First-principles data

Experiment gives MgH2 (Pbcn) a = 4.521, b = 5.438, c = 4.934 Å (295 K, powder diffraction, on the paper's own axes). Experiment gives unstrained MgH2 (tetragonal, P42/mnm) a density of 1.45 g/cm³ (298 K). We ran PBE on γ-MgH2 (biaxial ε∥ = -2%, (001) plane) and found that its unit cell dimension a is 4.406 Å, its unit cell dimension b is 5.324 Å, its unit-cell parameter c is 4.972 Å, its ρ is 1.499 g cm⁻³, its avg. NN distance rNN is 1.894 Å and its min. Mg–1NN distance is 1.894 Å.
We ran GFN1-xTB (tight binding) on NbW3S5Se3 (space group Pm) (+2.25% biaxial strain in (001), no Poisson relaxation) and found that its density of states within about 0.4 eV of the Fermi energy is 0.365 states/eV per atom.